Computed values

HSE06+BSE gives LaAgF4 in P4/mmm (remark: doubtful) a binding energy of the lowest direct exciton of 1.862 eV and a refractive index at 589 nm with excitons of 1.590.
HSE06+BSE predicts that Hf$_{2}$ZrCaO$_{7}$ in #5 (+2% biaxial strain in the (001) plane, other dimensions held) has a binding energy of the lowest direct exciton of 0.963 eV, an energy of the lowest bright exciton of 5.261 eV and a refractive index at 589 nm with excitons of 2.010.
HSE06+BSE gives Li4ZrS4 in I-42m a binding energy of the lowest direct exciton of 1.223 eV, an energy of the lowest bright exciton of 3.328 eV and a refractive index at 589 nm with excitons of 2.211.
HSE06+BSE predicts that BiYF6 in Fm-3m has a binding energy of the lowest direct exciton of 1.566 eV, an energy of the lowest bright exciton of 5.362 eV and a refractive index at 589 nm with excitons of 1.615.
HSE06+BSE gives MgCN2 in P63/mmc (+2.25% shear strain between [1-100] and [11-20]) a binding energy of the lowest direct exciton of 1.162 eV and a refractive index at 589 nm with excitons of 1.897.
HSE06+BSE gives Ba3SrTaNbO9 in P3m1 a binding energy of the lowest direct exciton of 0.770 eV, an energy of the lowest bright exciton of 4.161 eV and a refractive index at 589 nm with excitons of 2.180.
HSE06+BSE predicts that Ca2STe in R3m has a binding energy of the lowest direct exciton of 0.388 eV and an energy of the lowest bright exciton of 2.615 eV.
G0W0+BSE predicts that ZrAs$_{2}$O$_{6}$F$_{2}$ in #164 (at 6 GPa) has a binding energy of the lowest direct exciton of 0.841 eV and a refractive index at 589 nm with excitons of 1.824.
G0W0+BSE predicts that BaCN$_{2}$ in #166 (-1% biaxial strain in the (0001) plane) has a binding energy of the lowest direct exciton of 1.095 eV and a refractive index at 589 nm with excitons of 1.884.
HSE06+BSE predicts that anticotunnite Li$_{2}$O (-0.8% uniaxial strain along [100]) has a binding energy of the lowest direct exciton of 0.923 eV, an energy of the lowest bright exciton of 6.628 eV and a refractive index at 589 nm with excitons of 1.794. In the lab, unstrained Li2O (Fm-3m) shows a refractive index of 1.644 (at 589 nm, handbook value).
HSE06+BSE gives TiCdLiNaO$_{4}$ in #82 (+1.5% biaxial strain in the (001) plane) a binding energy of the lowest direct exciton of 0.766 eV, an energy of the lowest bright exciton of 4.463 eV and a refractive index at 589 nm with excitons of 1.995.
evGW+BSE predicts that SiH$_{3}$Br in #36 (at 2 GPa) has a binding energy of the lowest direct exciton of 1.015 eV, an energy of the lowest bright exciton of 7.132 eV and a refractive index at 589 nm with excitons of 1.786.
HSE06+BSE gives HfZrSi2O8 in I-4 (+2.4% biaxial strain in the (001) plane, other dimensions held) a binding energy of the lowest direct exciton of 0.929 eV, an energy of the lowest bright exciton of 5.068 eV and a refractive index at 589 nm with excitons of 2.107.
HSE06+BSE gives InKS$_{2}$ in #160 a binding energy of the lowest direct exciton of 0.343 eV and a refractive index at 589 nm with excitons of 2.582.
HSE06+BSE gives CdF$_{2}$ in #136 a binding energy of the lowest direct exciton of 0.811 eV and a refractive index at 589 nm with excitons of 1.618. Experimentally, CdF2 (C1 (fluorite), Fm-3m) has a refractive index of 1.56 (at 589 nm).
HSE06+BSE predicts that Cs2GeF2Cl4 in I4/mmm (+1% biaxial strain in the (001) plane) has a binding energy of the lowest direct exciton of 1.822 eV, an energy of the lowest bright exciton of 3.490 eV and a refractive index at 589 nm with excitons of 1.732.